Simulation summary

* NaO (Cmce, orthorhombic): HSE06 volume 13.0 Å³ per atom; vs experimental value: NaO (P-62m): volume 12.40 Å³/atom (diffraction)